Ga2AlBN4 in Pm by LDA -> theoretical smallest direct gap 2.549 eV
Mg2CdZn3O6 in P3m1, +1.2% (11-20) biaxial strain by GGA-PBEsol -> theoretical smallest direct gap 1.189 eV
YLuTa2O8 in C2, +2% [010] uniaxial strain by PBE0@PBE -> theoretical smallest direct gap 6.906 eV
WMoO6 in P21/m, +2% (001) biaxial strain, out-of-plane dimension fixed by rev-vdW-DF2 -> theoretical smallest direct gap 2.321 eV
HfSnO4 in P4/mmm, 4 GPa by GGA-PBEsol -> theoretical smallest direct gap 0.926 eV
HfSi4C5 in I-4m2 by r2SCAN0 -> theoretical smallest direct gap 2.312 eV
ScInSi2O7 in C2 by GGA-PBE -> theoretical smallest direct gap 3.360 eV
Sn5O6 in P21/c, -1% [001] uniaxial strain by PBE+D3(BJ) -> theoretical smallest direct gap 1.696 eV
Al4PAs2Sb in Pm, -2.25% (010) biaxial strain by HSE06@PBE -> theoretical smallest direct gap 1.431 eV
WMo3S8 in Imm2, +1% (010) biaxial strain, out-of-plane dimension fixed by vdW-DF-C09 -> theoretical smallest direct gap 1.377 eV
rock-salt CsBr by GW (G0W0 from PBE) -> theoretical smallest direct gap 6.710 eV; vs observed: CsBr (Pm-3m): band gap = 7.3 eV
scheelite-type NaO4I, +3% (001) biaxial strain, out-of-plane dimension fixed by HSE06@PBE -> theoretical smallest direct gap 4.005 eV
LaYGa2O6 in R32 by HSE06@PBE -> theoretical smallest direct gap 5.069 eV
Mo2SeTe3 in P3m1 by HSE06 -> theoretical smallest direct gap 1.056 eV
CdHg5S6 in Pm by HSE03 -> theoretical smallest direct gap 0.402 eV
WMoTe4 in P-3m1, +2% uniaxial strain along [0001] by LAK -> theoretical smallest direct gap 1.046 eV
Cd2SSe in P-4m2, +4.5% (001) biaxial strain by GW (G0W0 from LDA) -> theoretical smallest direct gap 1.289 eV
Sr2H2ClBr in P4mm by r²SCAN -> theoretical smallest direct gap 4.394 eV
B2 LiCl by HSE06 -> theoretical smallest direct gap 6.499 eV; vs observed: LiCl (rock salt, Fm-3m): band gap = 9.4 eV (mostly low-temperature values)
BN in P63/mmc, +2.4% (0001) biaxial strain by GW (G0W0 from PBEsol) -> theoretical smallest direct gap 5.014 eV; vs observed: BN (hexagonal (layered), P63/mmc): smallest direct gap = 6.42 eV (film, 300 K, photocurrent excitation spectroscopy)
Sc3InN4 in R-3m by PBE0 -> theoretical smallest direct gap 3.576 eV
CuGaTi2O6 in R3, [1-100] axis strained by +1.6%, remaining dimensions unchanged by GGA-PBE -> theoretical smallest direct gap 0.997 eV
hexagonal Y2O3 in P-3m1 by PBE0@PBE -> theoretical smallest direct gap 7.088 eV; vs observed: Y2O3 (Ia-3): band gap = 5.6 eV (approximate)
Mg3SeTe2 in P-6m2 by GW (G0W0 from PBE) -> theoretical smallest direct gap 2.057 eV